Ra$_4$Co$_3$O$_{10}$ in P2$_1$/c, monoclinic was studied in r2SCAN, where its volume equals 14.5 Å³/atom. BaPtSb in P$\bar{6}$m2, hexagonal was studied in r2SCAN, where its volume equals 29.9 Å³/atom. Within HSE06, Cu2MgSiTeSe3 in Cm is found to have a volume of 23.6 Å³/atom. Within r2SCAN, V10Ge3Si3 in Fmm2 is found to have a volume of 13.3 Å³/atom. Ra$_3$MoN$_4$ in Pbca, orthorhombic was studied in r2SCAN, where its volume equals 23.1 Å³/atom. Cu$_8$Ti$_{15}$SiO$_{40}$ in P1, triclinic was studied in HSE06, where its volume equals 10.4 Å³/atom. wolframite InTaO$_4$ was studied in r2SCAN, where its volume equals 12.1 Å³/atom. Experimentally, InTaO4 (P2/c) has a volume of 11.98 Å³/atom (diffraction). Cu$_2$ZnGeTe$_2$S$_2$ in C2, monoclinic was studied in HSE06, where its volume equals 22.8 Å³/atom. Within r2SCAN, La2CoSb4 in P-4m2 is found to have a volume of 28.1 Å³/atom. Within r2SCAN, Sr2PtN2 in I4/mmm is found to have a volume of 19.1 Å³/atom. Ca$_2$HgZnSe$_4$ in I$\bar{4}$2m, tetragonal was studied in r2SCAN, where its volume equals 30.4 Å³/atom. NiAl$_2$S$_4$ in P$\bar{3}$m1, trigonal was studied in r2SCAN+rVV10, where its volume equals 19.3 Å³/atom. Within r2SCAN+rVV10, ZnGa$_9$As$_9$S in R3m, rhombohedral is found to have a volume of 22.2 Å³/atom. TiPd$_5$Si in P4/mmm, tetragonal was studied in r2SCAN+rVV10, where its volume equals 14.8 Å³/atom. GePN$_3$ in P2$_1$, monoclinic was studied in r2SCAN+rVV10, where its volume equals 11.8 Å³/atom. Within r2SCAN+rVV10, LiNbN$_2$ in Pnma, orthorhombic is found to have a volume of 11.7 Å³/atom. Within r2SCAN+rVV10, RuCd$_8$Sn$_7$Sb$_8$As$_8$ in P1, triclinic is found to have a volume of 30.4 Å³/atom. DyPdGa in Pnma, orthorhombic was studied in r2SCAN, where its volume equals 19.4 Å³/atom. Within r2SCAN+rVV10, NiAs-type PtSn is found to have a volume of 20.1 Å³/atom. In the lab, it shows a volume of 19.81 Å³/atom (diffraction). Cd$_4$TeSe$_3$ in I$\bar{4}$2m, tetragonal was studied in r2SCAN, where its volume equals 30.3 Å³/atom. Ti2CuSb3 in P-4m2 was studied in r2SCAN+rVV10, where its volume equals 19.5 Å³/atom. Experiment gives it a volume of 22.18 Å³/atom (diffraction). Within r2SCAN0, PbSc$_8$Si$_7$O$_{28}$ in Cm, monoclinic (no spin) is found to have a volume of 11.7 Å³/atom. CaAgMg28Cr2O32 in Fmm2 was studied in HSE06, where its volume equals 9.7 Å³/atom. Within r2SCAN, TiTaNb in Fmm2 is found to have a volume of 17.8 Å³/atom. Within r2SCAN+D4, HgAs$_2$ in C2/m, monoclinic is found to have a volume of 24.6 Å³/atom. Ti2FeIrSb2 in I-42d, No. 122 was studied in r2SCAN, where its volume equals 18.5 Å³/atom. Within r2SCAN, TaAs in I4$_1$md, tetragonal is found to have a volume of 17.3 Å³/atom. Within r2SCAN, BaGa in R$\bar{3}$m, rhombohedral is found to have a volume of 39.4 Å³/atom. Within r2SCAN+U+rVV10, CaSc$_2$O$_4$ in Fd$\bar{3}$m, cubic (no spin) is found to have a volume of 13.2 Å³/atom. Experimentally, CaSc2O4 (Pnma) has a volume of 12.20 Å³/atom (diffraction). CuO$_2$ in P4$_2$/mnm, tetragonal was studied in r2SCAN, where its volume equals 9.3 Å³/atom. As measured, CuO2 (Fmmm) has a volume of 18.93 Å³/atom (diffraction). Within rev-vdW-DF2, SnSb2Te4 in R-3m is found to have a volume of 32.6 Å³/atom. As measured, it has a volume of 31.94 Å³/atom (diffraction). Mg$_{16}$Ge$_7$Si$_8$CN$_{32}$ in P1, triclinic was studied in r2SCANh, where its volume equals 10.9 Å³/atom.